Formula, Symmetry, System, Functional, Remark, net magnetic moment μ [Bohr magnetons per atom], expt.
ScV2O6, C2/m, -, DFT-PBEsol, -, 0.11, -
orthorhombic CsRbNiBr₅, Imm2, -, DFT-HSE06, -, 0.12, -
Sr2Cr2O5, Pmmm, -, DFT (LDA), -, 0.53, -
tetragonal MnAg₂Ga, P4/mmm, fixed MnCu₂Ga cell, DFT-PBEsol, -, 0.00, -
cubic CuCr₂Se₄, Fd-3m, "ε_[111] = -2.25%, uniaxial", DFT-PBEsol, -, 0.74, "unstrained CuCr2Se4 (Fd-3m): saturation moment per atom 0.68 μB (5 K, magnetometry)"
rhombohedral BiFeO3, R3c, +5.4% shear strain between [1-100] and [11-20], DFT-HSE06, -, 0.00, "BiFeO3 (perovskite): saturation moment per atom 0.01 μB (in a saturating field, 5 K, weak ferromagnetism of canted antiferromagnet, epitaxial film, SQUID magnetometry)"
Pd5Ni4, Immm, "+2% uniaxial strain along [100], other dimensions held", DFT-PBEsol, -, 0.50, -
trigonal UCu₂P₂, P-3m1, -, DFT-PBEsol, doubtful, 0.40, -
orthorhombic CrSCl (chromium thiochloride), Pmmn, ε_biax = -1% in the (001) plane, DFT-HSE06, -, 1.00, -
tetragonal Ni₈In, I4/mmm, ferromagnetic configuration, DFT-PBEsol, -, 0.32, -
orthorhombic Gd₃RuO₇, Cmcm, -, DFT-PBEsol, -, 2.18, -
L21 MnCo₂Sb, -, -, DFT-r2SCAN, -, 1.50, -